Calculated properties

Tl₂CdPbS₄ (space group I4̄2m) by PBEsol => formation energy per atom -0.29 eV per atom
H₄PbNCl₃ (space group R3) by rev-vdW-DF2 => arithmetic mean of the Voigt and Reuss shear moduli 5.79 GPa, E_VRH 16.22 GPa, C11 33.23 GPa, C12 25.27 GPa, C13 22.46 GPa
CsHgSbCl₆ (space group P312) by PET-OMat-S (machine-learned potential) => formation energy per atom -1.23 eV per atom
H₃PS₄ (space group Cm) by PBEsol+D3(BJ) => harmonic average of the effective mass of holes over crystal directions 1.490 mₑ
MnCo2Ge (space group Fm-3m), +1.6% biaxial strain in the (001) plane by LDA => computed band gap 0.00 eV; vs experiment: unstrained MnCo2Ge (L21 Heusler, Fm-3m): band gap 0 eV (metallic, no gap)
Cu₂InGaO₄ (space group R3̄m) by r2SCAN => C33 427.6 GPa, C44 24.41 GPa, Poisson's ratio ν_H in the Hill approximation 0.361, longitudinal wave speed c_L in a polycrystal 5.813 km s⁻¹, polycrystalline transverse sound velocity 2.713 km s⁻¹, Debye characteristic temperature from elastic data 394.3 K
Li₅HF₄ (space group R3̄m), (0001) in-plane biaxial strain of +1.5% by PBEsol => harmonic average of the effective mass of holes over crystal directions 1.522 mₑ, E(ε) − E(0) 1.713 meV per atom, ⟨σ_∥⟩ (tension positive) 2.241 GPa
PtNO₂F₆ (space group Cmmm), +0.8% strain applied along the [010] axis by HSE06+D3(BJ) => highest spin moment of any atom 0.572 Bohr magnetons
C₈H₈N₂Se₂ (space group C2/c), external pressure of 3 GPa by HSE06+D3 => computed lowest direct band-gap energy E_dir 1.878 eV
LaAgZn2 (space group Fm-3m), on the lattice of ZrAgZn2 by r2SCAN => computed band gap 0.00 eV
RuO₄ (ruthenium tetraoxide) (space group I4̄2m) by HSE06+D3 => C33 16.29 GPa, C44 6.99 GPa, Poisson's ratio ν_H in the Hill approximation 0.236
ramsdellite titanium(IV) oxide, -1.5% strain applied along the [010] axis by GFN1-xTB (tight binding) => harmonic average of the effective mass of holes over crystal directions 1.129 mₑ, E(ε) − E(0) 1.922 meV per atom, σ_uniaxial (tensile > 0) -4.210 GPa; vs experiment: unstrained TiO2 (anatase, I41/amd): hole mass 0.8 m_e
AlGaNb₂O₈ (space group Cm), +1% strain applied along the [001] axis by G0W0+BSE => binding energy of the first direct exciton 1.052 eV, lowest dipole-allowed exciton energy 4.972 eV, 589 nm refractive index with excitonic contributions included 2.068
LaCuO3 (space group R-3c), -0.5% biaxial strain in the (0001) plane by PBEsol => mean atomic volume 11.2 Å³/atom; vs experiment: unstrained LaCuO3 (R-3c): volume 11.54 Å³/atom (diffraction)
TiP-type HfAs, (0001) in-plane biaxial strain of +1% by r2SCAN => near-Fermi-level density of states (DOS, window half-width ≈ 0.2 eV) 0.297 states/eV per atom, E(ε) − E(0) 2.317 meV per atom, ⟨σ_∥⟩ (tension positive) 1.857 GPa
Fe₄Co₃ (space group I4/mmm) by MEAM (force field) => arithmetic mean of the Voigt and Reuss shear moduli 84.50 GPa, E_VRH 223.4 GPa, C11 252.2 GPa, C12 189.4 GPa, C13 186.1 GPa, C33 255.7 GPa
Hf3SnO8 (space group R-3m), at 15 GPa by WC => harmonic average of the effective mass of holes over crystal directions 0.882 mₑ
MnGaNO (space group Pca2₁), at the lattice parameters of ZnGaNO by PBEsol (remark: doubtful) => reflectance (589 nm) 18.02 %, extinction coefficient at 589 nm 0.204
Ca2ZnSn (space group Fm-3m) by PBEsol => mean atomic volume 25.6 Å³/atom
MgV₂O₅ (space group Cmcm), ε = +2.4% along [001], all other strain components zero by PBEsol (remark: doubtful) => harmonic average of the effective mass of holes over crystal directions 5.385 mₑ
HgZn₄S₂Se₃ (space group R3m) by Stillinger-Weber (force field) => arithmetic mean of the Voigt and Reuss shear moduli 27.78 GPa, E_VRH 73.84 GPa, C11 111.4 GPa, C12 52.40 GPa, C13 50.96 GPa, C33 116.4 GPa
β-gallium monosulfide, external pressure of 4 GPa by rev-vdW-DF2 => computed band gap 1.09 eV; vs experiment: GaS (P63/mmc) at ambient pressure: band gap 2.5 eV
CaZnSiGeN₄ (space group I4̄), (001) in-plane biaxial strain of +1% by r2SCAN50 => computed lowest direct band-gap energy E_dir 6.864 eV
Sc₂Pt₈P (space group P4/mmm), external pressure of 4.5 GPa by r2SCAN => unit-cell edge length a 3.934 Å, c-axis lattice parameter 10.92 Å, mass density 16.52 g/cm3, average nearest-neighbor distance 2.624 Å, shortest Sc–neighbor distance in the first coordination shell 2.782 Å, longest Sc–neighbour distance in the first coordination sphere 2.826 Å
SrCaMg₄Al₄N₈ (space group P1) by SOGGA11 => computed band gap 2.62 eV
KInF3 (space group R3) by r2SCAN0 => computed lowest direct band-gap energy E_dir 5.562 eV
Hf₇Ru (space group I4/mmm) by MACE-MPA-0 (machine-learned potential) (remark: doubtful: it relaxed to a cell whose proportions differ from the given one's by over 8%) => mean atomic volume 20.8 Å³/atom
CuAlTe₂ (copper aluminium ditelluride) (space group Pmn2₁) by r2SCAN => computed band gap 0.47 eV; vs experiment: CuAlTe2 (I-42d): band gap 2.06 eV (approximate)
Ta₂TiCo₉ (space group R3m) by MACE-MPA-0 (machine-learned potential) => formation energy per atom -0.23 eV per atom
Pb₃Cd₂S₅ (space group I4/mmm) by TASK => computed lowest direct band-gap energy E_dir 1.784 eV
D019 Fe₃Ge, udud magnetic order by PBEsol (remark: doubtful) => near-Fermi-level density of states (DOS, window half-width ≈ 0.4 eV) 1.353 states/eV per atom, energy relative to the FM-initialized state 119.1 meV per Fe atom
VPt (space group Pm3̄m) by r2SCAN+rVV10 => near-Fermi-level density of states (DOS, window half-width ≈ 0.2 eV) 1.252 states/eV per atom, mean Fermi speed 3.167 10⁵ m/s, spin polarization P close to the Fermi level 47.62 %, highest spin moment of any atom 2.111 Bohr magnetons